| formula | space group | system | functional | remark | result | measured |
|---|---|---|---|---|---|---|
| orthorhombic Cd3ZnTe2S2 | Pmm2 | - | MACE-MPA-0 (machine-learned potential) | - | mean atomic volume 29.3 Å³/atom | - |
| CaS3 | Aea2 | -2.25% biaxial strain in the (001) plane, other dimensions held | r2SCAN+D3(BJ)-ATM | - | calculated smallest direct gap 1.105 eV | - |
| monoclinic cesium indium iodide CsInI2 | C2/c | - | rSCAN | doubtful: it includes the strain energy of another functional's geometry | enthalpy of formation -1.21 eV atom⁻¹ | - |
| trigonal In2Al4P3As3 | P3m1 | -2% equibiaxial strain in (0001) | PET-OMAD-S (machine-learned potential) | - | lowest ω_opt(Γ) (< 0 if imaginary) 31.26 cm^-1 | - |
| tetragonal magnesium cadmium zinc oxide MgCdZn2O4 | I-4m2 | - | GGA-PBEsol | - | Hill-averaged shear modulus GH 68.77 GPa; Hill-averaged Young's modulus 181.3 GPa; C11 233.9 GPa; C12 117.2 GPa; C13 132.6 GPa | - |
| CsAg2F3 | Immm | - | r²SCAN | without LO-TO splitting | highest-frequency Γ mode without LO–TO splitting 308 cm^-1 | - |
| hexagonal rubidium vanadium iodide RbVI3 | P63/mmc | - | HSE | not the ground state | mean atomic volume 40.1 Å³/atom | RbVI3 (P63cm): volume = 37.76 Å³/atom (diffraction) |
| tetragonal KHI2 | I4/mcm | (001)-plane biaxial strain: +3%, cell clamped out of plane | r2SCAN+D3(BJ)-ATM | - | calculated smallest direct gap 4.375 eV | - |
| hexagonal Hf-Zr compound HfZr2 | P-6m2 | - | r²SCAN | - | a 5.023 Å; lattice constant c 3.138 Å; crystal density 8.743 g/cm^3; avg. NN distance rNN 2.979 Å | - |
| monoclinic Cs2YSbTe4 | P2/m | - | HSE | - | calculated smallest direct gap 1.832 eV | - |
| hexagonal Ti-Ag-Ni-Al compound Ti2AgNiAl2 | P-6m2 | - | HSE03 | - | calculated energy band gap 0.00 eV | - |
| cubic strontium yttrium iron oxide Sr2YFeO6 | Fm-3m | - | MACE-MPA-0 (machine-learned potential) | not the ground state | lowest ω_opt(Γ) (< 0 if imaginary) -138.9 cm^-1 | - |
| tetragonal Sc-Hf-Cu compound ScHfCu2 | I4/mmm | - | r²SCAN | - | N(E) within ~0.2 eV of EF 0.897 states/eV per atom; average Fermi velocity 3.254 10⁵ m/s; directionally averaged bare plasma frequency 4.537 eV; ab-plane unscreened plasma frequency 4.531 eV; intraband plasma energy for polarisation parallel to the c axis 4.549 eV; direction-averaged ρλ 10.33 10⁻¹⁶ Ω m² | - |
| orthorhombic iridium gallium sulfide IrGaS | Pmn21 | - | HSE | - | calculated energy band gap 1.31 eV | - |
| TiAg2 | P6/mmm | - | PET-OMAD-S (machine-learned potential) | - | compression modulus 119 GPa | - |
| orthorhombic Al-Ni-Cu compound AlNiCu | Imma | - | r2SCAN+rVV10 | - | mean atomic volume 12.2 Å³/atom | - |
| Sc2AsN | P4/mmm | - | PET-OMAD-S (machine-learned potential) | - | mean atomic volume 15.8 Å³/atom | - |
| tetragonal YSeF | P4/nmm | - | HSE | - | calculated energy band gap 1.89 eV | - |
| tetragonal K2SeCl4 | I4/mmm | - | PBE0 | - | lowest ω_opt(Γ) (< 0 if imaginary) 55.18 cm^-1 | - |
| Y2PtP | Amm2 | on the lattice of Ca2PtP | BEEF-vdW | - | N(E) within ~0.2 eV of EF 0.492 states/eV per atom; average Fermi velocity 3.554 10⁵ m/s | - |
| orthorhombic calcium magnesium germanide CaMgGe3 | Pmn21 | - | GGA-PBEsol | - | N(E) within ~0.4 eV of EF 0.276 states/eV per atom; highest Γ-point phonon frequency of the simulation cell 311.9 cm^-1 | - |
| trigonal RbLiTeF6 | P312 | - | r²SCAN | - | average electron effective mass 1.26 m₀ | - |
| orthorhombic yttrium gallium aluminum nitride YGa2AlN4 | Pmm2 | - | r²SCAN | - | hole effective mass (harmonic mean over directions) 2.229 m₀ | - |
| orthorhombic barium manganese nitride BaMnN3 | Cmcm | - | HISS+SOC | - | N(E) within ~0.2 eV of EF 0.147 states/eV per atom | - |